Simulation summary

PBEsol run on La2Pd3AgP4 in P-4m2 finished: electronic density of states near the Fermi level (within about 0.4 eV) = 0.342 states/eV per atom, arithmetic mean of the Voigt and Reuss shear moduli = 50.32 GPa, modulus of elasticity (Hill average) = 133.8 GPa, elastic stiffness constant C11 = 192.3 GPa, elastic stiffness constant C12 = 95.82 GPa, elastic stiffness constant C13 = 100.3 GPa
r2SCAN run on Hf2RuRh in Fm-3m, Ag on the Rh site, 1 of 8 replaced finished: unit cell dimension a = 6.500 Å, average nearest-neighbor distance at the 8-coordinate dopant site = 2.847 Å, atomic volume change ΔΩ/Ω_0 = 0.777 %
PBEsol run on Mn2TiCrTe6 in R3, neutral Te on the Mn site (next to 6 Te and 1 Ti), 30-atom simulation cell, with respect to the elemental phases finished: formation energy E_f = 1.89 eV
HSEsol run on Fe2Pt3Ni in P4/mmm finished: magnetic moment per atom = 1.49 Bohr magnetons per atom
BLYP run on Al5Sb3Te3 in Pm, I on the Te site (2-fold site), 1 of 9 replaced (remark: doubtful: it includes the strain energy of another functional's geometry) finished: substitution energy E_sub = 0.67 eV
LDA run on YI3, sheet finished: E_vac − E_VBM = 6.06 eV
r²SCAN+D3(BJ)-ATM run on Mg2PdAl in P63/mmc, (0001) surface, 8.6 Å film finished: electronic density of states near the Fermi level (within about 0.2 eV) = 0.280 states/eV per atom
r2SCAN run on CdHgS2 in P3m1, (11-20) surface, 8.3 Å film (remark: doubtful: it includes the strain energy of another functional's geometry) finished: specific surface energy = 0.32 J/m2
r²SCAN+rVV10 run on CuMnBiSe3 in P21/m, (001) surface, 16.5 Å film (remark: not the ground state) finished: E_vac − E_VBM = 5.30 eV
MACE-MPA-0 (machine-learned potential) run on LaCO in C2/m finished: ΔH_f = -2.05 eV atom⁻¹ [expt.: formation enthalpy = -1339 kJ/mol for La2O2C2, or -2.313 eV/atom (CO equilibrium pressure over La2O3 + C)]
OFR2 run on Ca2Pd3Sb4 in I4/mmm finished: electronic density of states near the Fermi level (within about 0.4 eV) = 0.407 states/eV per atom
HSE06 run on PtPdNi2, (11-20) film, about 8 Å thick, with Co for the outermost Pd finished: magnetic moment per atom = 0.82 Bohr magnetons per atom